Calculated properties

* Ni<sub>6</sub>SbSe<sub>2</sub> (No. 107), lattice parameters set to Ni<sub>6</sub>SbTe<sub>2</sub> values: DFT (PBE) density of states within about 0.2 eV of the Fermi energy 1.006 states/eV per atom
* Sn<sub>2</sub>Ge<sub>3</sub>C<sub>3</sub> (No. 156): rVV10 density of states within about 0.2 eV of the Fermi energy 0.135 states/eV per atom
* CdCuO<sub>2</sub> (No. 123): vdW-DF-C09 density of states within about 0.2 eV of the Fermi energy 0.203 states/eV per atom, avg. Fermi velocity v<sub>F</sub> 5.872 10⁵ m/s
* WZrTiS<sub>6</sub>, isolated sheet: DFT (r2SCAN) density of states within about 0.2 eV of the Fermi energy 0.603 states/eV per atom
* Nb<sub>2</sub>PAsS<sub>6</sub> (No. 8), lattice parameters set to V<sub>2</sub>PAsS<sub>6</sub> values: DFT (PBE) density of states within about 0.2 eV of the Fermi energy 0.603 states/eV per atom
* Zr<sub>2</sub>TiPdSi<sub>4</sub> (No. 6), uniaxial strain ε = +4.5% along [001]: DFT (PBEsol) density of states within about 0.2 eV of the Fermi energy 0.435 states/eV per atom, elastic strain energy 8.279 meV per atom, applied uniaxial stress (σ > 0 for tension) 3.599 GPa
* Na<sub>2</sub>YBiSb (No. 129): DFT (r2SCAN) density of states within about 0.2 eV of the Fermi energy 0.137 states/eV per atom
* WMo<sub>2</sub> (No. 164), uniaxial strain ε = +1.2% along [0001]: DFT (PBEsol) density of states within about 0.2 eV of the Fermi energy 0.552 states/eV per atom, avg. Fermi velocity v<sub>F</sub> 7.673 10⁵ m/s, elastic strain energy 1.932 meV per atom, applied uniaxial stress (σ > 0 for tension) 3.484 GPa
* Au<sub>2</sub>In<sub>2</sub>Bi (No. 156): DFT (PBE) density of states within about 0.2 eV of the Fermi energy 0.419 states/eV per atom
* LiCuAl<sub>2</sub> (No. 164): DFT (PBE) density of states within about 0.2 eV of the Fermi energy 0.283 states/eV per atom, avg. Fermi velocity v<sub>F</sub> 9.261 10⁵ m/s
* Sb (No. 221), at 2 GPa: DFT-LDA (remark: doubtful) density of states within about 0.2 eV of the Fermi energy 0.454 states/eV per atom
* RuNiAl<sub>4</sub> (No. 139), (001) in-plane biaxial strain of -1%: DFT (PBEsol) density of states within about 0.2 eV of the Fermi energy 0.460 states/eV per atom, elastic strain energy 2.728 meV per atom, half-trace of the in-plane stress tensor (compression negative) -2.752 GPa
* Mg<sub>2</sub>PdZn (No. 123), uniaxial [001] strain of +1%, laterally clamped: DFT (PBE) density of states within about 0.2 eV of the Fermi energy 0.318 states/eV per atom, elastic strain energy 0.540 meV per atom, applied uniaxial stress (σ > 0 for tension) 0.911 GPa
* CuAl (No. 123), lattice parameters set to TiAl values: LDA (VWN) density of states within about 0.2 eV of the Fermi energy 0.423 states/eV per atom
* SnHgSeTe (No. 6): DFT (r2SCAN) density of states within about 0.2 eV of the Fermi energy 0.385 states/eV per atom
* Pd3Ni3Si2 (Pmmm): DFT (PBE) (remark: doubtful) density of states within about 0.2 eV of the Fermi energy 0.392 states/eV per atom
* GeCSi<sub>6</sub> (No. 146): DFT (PBEsol) density of states within about 0.2 eV of the Fermi energy 0.131 states/eV per atom
* NaPt<sub>3</sub>Al (No. 191): DFT (r2SCAN) density of states within about 0.2 eV of the Fermi energy 0.315 states/eV per atom
* Ti<sub>2</sub>NbTaSi<sub>4</sub> (No. 47): TPSS density of states within about 0.2 eV of the Fermi energy 0.523 states/eV per atom
* GaBNSb (No. 160): rev-vdW-DF2 density of states within about 0.2 eV of the Fermi energy 0.205 states/eV per atom
* Ni<sub>2</sub>InBi (No. 99): DFT (PBEsol) density of states within about 0.2 eV of the Fermi energy 0.435 states/eV per atom, avg. Fermi velocity v<sub>F</sub> 5.147 10⁵ m/s
* NbC (No. 156): DFT (PBE) density of states within about 0.2 eV of the Fermi energy 0.768 states/eV per atom
* SnSi<sub>7</sub> (No. 156), uniaxial strain ε = +3.6% along [0001]: BLYP density of states within about 0.2 eV of the Fermi energy 0.100 states/eV per atom
* L11 CoPt: vdW-DF-C09 density of states within about 0.2 eV of the Fermi energy 1.053 states/eV per atom, avg. Fermi velocity v<sub>F</sub> 3.959 10⁵ m/s, electron spin polarization in an energy window around E<sub>F</sub> -64.65 %, maximum local spin moment 1.823 μ_B, structural energy difference relative to the P4/mmm form 59.01 meV per atom; vs observed: CoPt (P4/mmm): ordered moment 1.7 μB (powder, for Co, neutron diffraction)